Calculations on ZrRh3Zn2(10-10) [P-3m1, trigonal] (11.3-Å-thick slab) with r2SCAN yield a work function Φ of 4.0 eV.
Calculations on a neutral H interstitial in Hf6PdIn2 [P-62m] (27-atom cell) with HSEsol yield a density of states within about 0.4 eV of the Fermi energy of 0.612 states/eV per atom.
With TASK, we obtain for NaCdPS4(100) [I-4, tetragonal] (9.6-Å-thick slab) an EA of 2.6 eV.
With mBEEF, we obtain for Ag2AlBSe4(100) [I-4, tetragonal] (14.4-Å-thick slab) a calculated E_gap of 1.0 eV.
When Bi2S3 (Pnma) is measured, the volume is 24.91 Å³/atom (diffraction). With r2SCAN, we obtain for Bi2S3 [R-3c, rhombohedral] a volume of 28 Å^3/atom.
Calculations on Na4Cd4As3P [P-43m, cubic] with LDA yield a ΔE_f of -0.4 eV atom⁻¹.
Calculations on a Ta_Hf (q = 0) center (next to 2 Se and 4 Te) in Hf2TaSe3Te3 [Cm, monoclinic] (supercell of 27 atoms) with optB88-vdW yield a density of states within about 0.4 eV of the Fermi energy of 0.405 states/eV per atom.
With vdW-DF-cx, we obtain for VSn2TaTe5Se3 [Pm, monoclinic] a density of states within about 0.4 eV of the Fermi energy of 0.504 states/eV per atom.
With HSE06, we obtain for the (11-20) surface of CoPd [P-6m2] (4.0 Å film) a maximum local spin moment of 2.497 μB.
With r2SCAN, we obtain for B19 MoRh(001) (9.6-Å-thick slab) a γ_surf of 2.4 J m⁻².
When undoped Zn2SiO4 (willemite, R-3) is measured, the band gap is 5.4 eV. With HSE06, we obtain for As substituting for Si in Zn2SiO4-V [Imma] (1 in 4) a calculated largest spacing between adjacent energy levels near the Fermi level of 1.010 eV, a calculated highest occupied to lowest unoccupied eigenvalue gap of 0.979 eV, a net spin magnetic moment per cell of 1 μB and a maximum local spin moment of 0.219 μB.
Calculations on a v_S (q = 0) center (site 3 of 6) in MgCdZn4S6 [P3m1, trigonal] (36-atom supercell, elemental reference states) with r2SCAN+D3(BJ)-ATM yield an E_f of 4.3 eV.
Calculations on Ca2MgAsBi [Cmc2_1, orthorhombic] with r2SCAN yield a m_e* of 0.34 m0.
With optPBE-vdW, we obtain for LaRhNiSnAs [P4/nmm, tetragonal] (remark: doubtful: it includes the strain energy of another functional's geometry) a ΔE_f of -0.8 eV atom⁻¹.
Calculations on Y3Sc2(11-20) [R-3m, rhombohedral] (3.4-Å-thick slab) with LDA yield a work function Φ of 3.2 eV.
Calculations on KNbO3 [Pm] with PBEsol0 yield a calculated largest spacing between adjacent energy levels near the Fermi level of 3.663 eV and a calculated highest occupied to lowest unoccupied eigenvalue gap of 3.663 eV.